ZnSiN₂ (P3m1) by optB88-vdW → calculated minimum direct band gap 0.801 eV
CuAu-ordered InAlAs₂ (P-4m2), neutral vacant As site, under +2% of biaxial strain in the (001) plane, 32-atom cell by GGA-PBE (remark: doubtful) → net spin magnetisation per cell 0.391 μ_B, largest atomic spin magnetic moment 0.033 μ_B
WRuO₄(100) surface (Cmmm), 10.1 Å film by GGA-PBEsol → average nearest-neighbor distance 1.915 Å, z_max − z_min of the slab's atomic positions 9.731 Å, minimum nearest-neighbour distance 1.788 Å
CoAu (P4/mmm) by EAM (force field) → volume per atom 14 A^3/atom
wurtzite GaSb (P63mc), (11-20) surface, 10.8 Å film by r²SCAN+D4 → calculated VBM–CBM gap 1.1 eV; vs lab value: GaSb (P63mc): band gap 0.84 eV (nanostructure, monochromated valence EELS onset)
MnPtSe₄, sheet by GGA-PBE → average nearest-neighbor distance 2.497 Å, out-of-plane distance between the outermost atoms 2.747 Å, cell parameter a 3.653 Å, b 6.295 Å, mean interatomic distance between selenium and its 3 nearest neighbouring atoms 2.511 Å
SnPtSe₄(110) surface (Imma), 8.2 Å film by PET-OMat-S (machine-learned potential) → surface energy σ 0.4 J m-2
Sb2MnFeO6 (R3) by LDA (remark: not the ground state; doubtful: it includes the strain energy of another functional's geometry) → enthalpy of formation -1.5 eV/atom
α-CsCl (Pm-3m), neutral Cl interstitial, 32-atom cell, Cl-rich by GGA-PBE (remark: doubtful: it includes the strain energy of another functional's geometry) → defect formation energy 1.3 eV
InGa₂Al₃N₆ (P3m1), neutral Ga-on-Al antisite defect (site 1 of 3), 36-atom cell by GGA-PBE → average nearest-neighbor outward relaxation at the defect site 0.055 Å, maximum atomic displacement in the host lattice 0.059 Å
HfTi₂N₃(001) surface (Immm), 18.5 Å film by RPBE (remark: doubtful: it includes the strain energy of another functional's geometry) → surface energy σ 2.5 J m-2
R8 Ge (R-3), neutral C interstitial, 32-atom cell by GGA-PBE → maximum atomic displacement in the host lattice 0.853 Å
MgZn₃Si₄N₈ (R-3m) by GGA-PBEsol (remark: doubtful: it includes the strain energy of another functional's geometry) → enthalpy of formation -0.9 eV/atom
Hf₂GeSiO₈ (I-4) by PW91 → calculated widest band gap in the vicinity of the Fermi level 4.323 eV, calculated E_LUMO − E_HOMO 4.323 eV
WMoC (P2₁2₁2) by vdW-DF-cx → density of electronic states g(E) within roughly 0.4 eV on either side of the Fermi level 0.532 states/eV per atom
SnGeTe₂(11-20) surface (R3m), 4.3 Å film by SevenNet-l3i5 (machine-learned potential) → surface energy σ 0.2 J m-2